Pr2NBi (P4/nmm): calculated and measured properties

Lattice constant a: calculated: PBEsol 4.619 Å | experiment: 4.718 Å
Lattice constant c: calculated: PBEsol 9.086 Å | experiment: 9.295 Å